hexagonal CePO4 by r2SCAN+rVV10 -> V/N 15.8 Å³/atom; vs experiment: CePO4 (P21/c): volume 12.48 Å³/atom (diffraction)
Ba2CuTeO6 (No. 12) by r2SCAN+U -> V/N 14.2 Å³/atom; vs experiment: Ba2CuTeO6 (I4/m): volume 13.50 Å³/atom (diffraction)
TiV2C (No. 129) by r2SCAN -> V/N 12.2 Å³/atom
MnAl12 (Im-3) by r2SCAN -> V/N 15.9 Å³/atom
Cu4W5O17 (No. 2) by HSE06 -> V/N 12.7 Å³/atom
Ba6Pd2Ag (No. 162) by r2SCAN -> V/N 47.1 Å³/atom
Sr2Ga (C2/m) by r2SCAN+rVV10 -> V/N 39.8 Å³/atom
GeSbS (No. 2) by r2SCAN+rVV10 -> V/N 27.3 Å³/atom
ZrFe6Ge4 (No. 166) by r2SCAN -> V/N 13.7 Å³/atom
Al2V4O9 (No. 165) by r2SCAN -> V/N 9.5 Å³/atom
Lu3TaO7 (No. 20) by r2SCAN -> V/N 12.8 Å³/atom
CaBi2O(BO3)2 (No. 176) by r2SCAN+rVV10 -> V/N 12.1 Å³/atom
Ca6ZrS8 (Fm-3m) by r2SCAN -> V/N 24.1 Å³/atom
La3BiO7 (No. 63) by r2SCAN+rVV10 -> V/N 15.8 Å³/atom
SiNCl (No. 29) by HSE06 -> V/N 19.4 Å³/atom
Ag6(PF6)F6 (No. 148) by r2SCAN -> V/N 15.3 Å³/atom
NaSrP (P-62m) by r2SCAN -> V/N 25.3 Å³/atom
Li6Au2Zn (No. 164) by r2SCAN -> V/N 15.0 Å³/atom
YTh3 (C2/m) by r2SCAN -> V/N 32.2 Å³/atom
Zr2CoCuSn2 (I-42d) by r2SCAN -> V/N 19.4 Å³/atom
stannite-type Cu2HgSiTe4 by r2SCAN -> V/N 28.0 Å³/atom
Tb2ZrSe5 (No. 62) by r2SCAN -> V/N 23.5 Å³/atom
BiRe2O6 (No. 15) by r2SCAN -> V/N 12.2 Å³/atom
Ba5Bi2O2 (No. 46) by r2SCAN -> V/N 36.1 Å³/atom
AgCdInS3 (No. 20) by HSE06 -> V/N 25.0 Å³/atom
La6Fe9Al4As (No. 140) by r2SCAN -> V/N 20.3 Å³/atom
MgCoZn (No. 74) by r2SCAN -> V/N 14.3 Å³/atom
Ba6BiP3 (P21/m) by r2SCAN+rVV10 -> V/N 40.1 Å³/atom
RbLiZnO2 (No. 119) by r2SCAN+rVV10 -> V/N 13.8 Å³/atom
La3Ga5GeO14 (P321) by r2SCAN -> V/N 12.9 Å³/atom
GaS (R3m) by r2SCAN -> V/N 22.6 Å³/atom; vs experiment: GaS (P63/mmc): volume 21.57 Å³/atom (diffraction)
TaRhGe (No. 62) by r2SCAN -> V/N 15.2 Å³/atom